First-principles data

| Formula | Space group | System | Functional | Remark | Result | lab value |
|---|---|---|---|---|---|---|
| tetragonal BaBiSe2F | P4/nmm | +1.5% uniaxial strain along [110] | r2SCAN meta-GGA | - | strain energy 1.456 meV per atom; applied uniaxial stress (σ > 0 for tension) 1.198 GPa | - |
| orthorhombic Ba2GaBi2 | Cmc21 | - | r2SCAN meta-GGA | - | volume 41 Å³ per atom | - |
| trigonal Sn3SeTe2 | P-3m1 | - | optPBE-vdW | doubtful: the gap is so narrow that the bands may be crossed or inverted | calculated Eg^dir 0.040 eV | - |
| hexagonal Pd2Pb | P63/mmc | - | DFT-LDA | doubtful: it includes the strain energy of another functional's geometry | heat of formation -0.2 eV/atom | - |
| LiNbO3-type MgTiO3 | R3c | +2% biaxial strain in the (0001) plane | rigid-ion Morse (force field) | - | volume 11 Å³ per atom | unstrained MgTiO3 (R-3): volume = 10.25 Å³/atom (diffraction) |
| tetragonal MnPtCo2 | P4/mmm | - | DFT (PBEsol) | - | heat of formation -0.1 eV/atom | - |
| tetragonal Ta2Mn3Al | P4/mmm | - | PET-OMat-S (machine-learned potential) | - | elastic constant C44 81.36 GPa; νH 0.289; longitudinal sound velocity vl (polycrystalline) 5.240 km s⁻¹; isotropic aggregate VS 2.856 km s⁻¹; θD^el 395.1 K | - |
| C7H3F2N | P21/m | at 6 GPa | PBEsol0 | - | calculated VBM–CBM gap 4.8 eV | - |
| Cd3BeS2Te2 | Pm | -0.75% biaxial strain in the (001) plane | HSE06 hybrid DFT | - | volume 27 Å³ per atom | - |
| rhombohedral GaAl4P2As3 | R3m | - | SevenNet-l3i5 (machine-learned potential) | - | GH 34.57 GPa; Hill Young's modulus EH 89.28 GPa; elastic constant C11 124.6 GPa; elastic constant C12 49.35 GPa; elastic constant C13 39.30 GPa; elastic constant C33 137.1 GPa | - |
| TaCu3 | Fm-3m | - | mBEEF | - | calculated VBM–CBM gap 0.0 eV | - |
| trigonal Rh2Cu7 | P-31m | - | SevenNet-l3i5 (machine-learned potential) | without LO-TO splitting | highest optical phonon frequency at Γ 249 cm⁻¹ | - |
| tetragonal Hf3ZrO8 | I-42m | -2% biaxial strain in the (001) plane | r2SCAN meta-GGA | - | strain energy 17.30 meV per atom; direction-averaged in-plane stress σip (positive for tension) -12.77 GPa | - |
| tetragonal KRb3Li4Te4 | I4mm | -1.5% biaxial strain in the (001) plane, other dimensions held | HSE06 hybrid DFT | - | CBM effective mass 0.25 mₑ | - |
| Mg8Pd2Ag4SnSi | C2/m | at 3 GPa | r2SCAN meta-GGA | - | d_max from Si to its first coordination shell 2.875 angstrom; ΔV/V -3.729 % | - |
| monoclinic Sr2LuAsO6 | C2/m | - | HSE06+BSE | doubtful | binding energy E_bind of the lowest momentum-direct exciton 0.713 eV; index of refraction at 589 nm (excitons included) 2.005 | - |